First-principles data

GW (G0W0@PBE) run on trisodium arsenide (Na₃As) (Fm3̄m) finished: calculated minimum direct band gap = 0.721 eV
HSEsol run on Zn2GaSc3O8 (R-3m) finished: calculated minimum direct band gap = 4.657 eV
LAK run on beta-K₂Hg₃Ge₂S₈, [100] axis strained uniaxially by -3% finished: calculated minimum direct band gap = 2.557 eV
B3PW91 run on Cd₃HgTe₄ (P3m1) finished: calculated minimum direct band gap = 1.335 eV [measured: Cd0.75Hg0.25Te (alloy, F-43m): optical gap 1.15 eV (film, electrodeposited as x = 0.72, annealed at 300 C with Hg loss, optical absorption)]
GLLB-SC run on MgZnO₂ (R3̄m), -3% strain along [0001], no Poisson relaxation finished: calculated minimum direct band gap = 5.524 eV [measured: MgZnO2 (alloy, P63mc): band gap 4.5 eV (film)]
HSE06@PBE run on Ge₂OF₂ (C2/m), -1.5% biaxial strain in (001), no Poisson relaxation finished: calculated minimum direct band gap = 4.238 eV
DFT-PBE run on Sn3GeO8 (C2/m), -3% biaxial strain in the (001) plane finished: calculated minimum direct band gap = 1.431 eV
HSE06@PBE run on alpha-quartz GeO2 (P3221), -0.75% uniaxial strain along [1-100] finished: calculated minimum direct band gap = 5.342 eV [measured: unstrained GeO2 (hexagonal, quartz type, P3121): band gap 6.6 eV]
HSE06@PBE run on Sn₂STe, two-dimensional crystal, +4% in-plane biaxial strain finished: calculated minimum direct band gap = 1.101 eV
DFT (r2SCAN) run on InBNP (R3m) finished: calculated minimum direct band gap = 0.305 eV
DFT-PBEsol run on Na₃AuH₄O₄ (Cm) (remark: doubtful: the gap is so narrow that the bands may be crossed or inverted) finished: calculated minimum direct band gap = 0.120 eV
PBE+D3(BJ) run on CdZnTeSe (R3m), +1.2% shear deformation between [11̄00] and [0001] finished: calculated minimum direct band gap = 0.759 eV
DFT-PBEsol run on ScPb₂NbO₆ (Amm2), biaxially strained by -2% in the (001) plane finished: calculated minimum direct band gap = 2.656 eV [measured: unstrained ScPb2NbO6 (alloy, Pm-3m): band gap 3.2 eV (optical absorption edge)]
HSE06@PBE run on vacancy-ordered double perovskite cesium chlorostannate, biaxially strained by -0.75% in the (001) plane finished: calculated minimum direct band gap = 3.987 eV [measured: unstrained Cs2SnCl6 (vacancy-ordered double perovskite, Fm-3m): band gap 3.9 eV]
hybrid DFT (HSE06) run on SiGe (Pmna) finished: calculated minimum direct band gap = 1.184 eV
HSEsol run on sulvanite-type copper tantalum telluride finished: calculated minimum direct band gap = 2.285 eV